Computed values

KSnS3 in P-1, -1.5% biaxial strain parallel to (001) by r2SCAN+D3(BJ)-ATM => volume 26 Å^3/atom
Ba2Au2Sn in Immm, +3% biaxial strain parallel to (100) by DFT (r2SCAN) => volume 32 Å^3/atom
Rb2PI5 in I4mm by rMGGAC => electron band mass 0.61 m₀
Mg2ZnN2 in I4/mmm, [100] axis strained by +2%, remaining dimensions unchanged by hybrid DFT (HSE06) => theoretical bandgap energy 1.3 eV
Sr3Bi2Se4Te2 in R-3m, on the lattice of Sr3Bi2S4Te2 by r2SCAN+D3(BJ) => mean nearest-neighbour (NN) spacing 3.026 angstrom, average distance from the Se site to its 6 nearest neighbors 3.049 angstrom
Y3Ga2InN6 in C2/m by r2SCAN+D3(BJ)-ATM => volume 13 Å^3/atom
ScGa2N3 in Immm, same cell size and shape as ScIn2N3 by DFT (PBEsol) => mean nearest-neighbour (NN) spacing 2.243 angstrom, average distance from the Ga site to its 6 nearest neighbors 2.282 angstrom
Ta3Ir2In3 in P-62m by DFT (r2SCAN) => bulk resistivity at room temperature 79 uOhm cm
ScSb3Se2Te4 in Pm by M06-SX => theoretical bandgap energy 1.1 eV
BaMgC2O6 in R-3 by r2SCAN+D4 (remark: without LO-TO splitting) => highest phonon wavenumber at q = 0 (without LO–TO splitting) 1462 cm-1
ordered HgSe0.25Te0.75 in I-42m by PET-OMAD-S (machine-learned potential) => bulk modulus K 42 GPa
rock salt barium telluride, +0.75% biaxial strain parallel to (001) by WC => volume 43 Å^3/atom; vs experiment: unstrained BaTe (Fm-3m): volume 42.62 Å³/atom (diffraction)